Lattice constant a: calculated and measured

Nb4N5 (I4/m)
- calculated, PBE: 6.886 Å
- calculated, r²SCAN: 6.883 Å
- calculated, PBEsol: 6.821 Å
- measured: 6.873 Å (diffraction)
- measured: 6.853 Å (powder)

HfCu2In (Fm-3m)
- calculated, PBEsol: 6.311 Å
- calculated, r²SCAN: 6.349 Å
- measured: 6.351 Å (single crystal, single-crystal X-ray diffraction)

NiPbO3 (R3c)
- calculated, PBE+U: 5.44 Å
- measured: 5.363 Å

Y6FeSb2 (P-62m)
- calculated, PBEsol: 8.118 Å
- measured: 8.158 Å (diffraction)

Dy8CoGa3 (P63mc)
- calculated, PBE: 10.02 Å
- measured: 10.014 Å (Pr8CoGa3 type)

LiCoC4O4 (P-43m)
- calculated, HSE06: 5.576 Å
- calculated, r²SCAN: 5.558 Å
- measured: 5.542 Å (crystal structure determination)

RbCuF3 (I4/mcm)
- calculated, r²SCAN: 5.936 Å
- measured: 6.023 Å
- measured: 6.001 Å (tetragonal distorted perovskite)

Nd2BiO2 (I4/mmm)
- calculated, PBEsol: 3.927 Å
- measured: 3.993 Å (powder)

tetragonal SiS2
- calculated, r²SCAN: 5.545 Å
- calculated, LDA: 5.371 Å
- calculated, HSE06: 5.593 Å
- calculated, PBE: 5.641 Å
- calculated, PBEsol: 5.499 Å
- measured: 5.42 Å (X-ray diffraction)

C14 TiCr2
- calculated, PBE: 4.88 Å
- calculated, HSE06: 5.498 Å
- calculated, PBE0: 4.911 Å
- calculated, PBEsol: 4.826 Å
- calculated, r²SCAN: 4.855 Å
- measured: 4.932 Å (γ2, hexagonal high-temperature form, X-ray diffraction)

hexagonal LaCl3
- calculated, PBEsol: 7.427 Å
- calculated, PBE: 7.596 Å
- calculated, r²SCAN: 7.531 Å
- measured: 7.483 Å

cubic Laves phase NdIr2
- calculated, HSE06: 7.619 Å
- calculated, PBE: 7.687 Å
- calculated, PBEsol: 7.535 Å
- calculated, r²SCAN: 7.645 Å
- calculated, LDA: 7.547 Å
- measured: 7.605 Å (C15 Cu2Mg type)

Chevrel phase Mo6CdS8
- calculated, r²SCAN: 9.424 Å
- measured: 9.437 Å (Chevrel phase, rhombohedral, hexagonal axes)

CdCN2 (R-3m)
- calculated, r²SCAN: 3.556 Å
- calculated, PBEsol: 3.535 Å
- calculated, rev-vdW-DF2: 3.562 Å
- calculated, HSE06: 3.578 Å
- measured: 3.532 Å (diffraction)

B2 TmAu
- calculated, HSE06: 3.537 Å
- calculated, PBE: 3.552 Å
- calculated, PBE0: 3.537 Å
- calculated, PBEsol: 3.496 Å
- calculated, LDA: 3.455 Å
- measured: 3.52 Å (diffraction)
- measured: 3.516 Å (CsCl type, 298 K)

Mo3S3Br (R-3)
- calculated, r²SCAN: 9.611 Å
- measured: 9.545 Å (diffraction)
- measured: 9.55 Å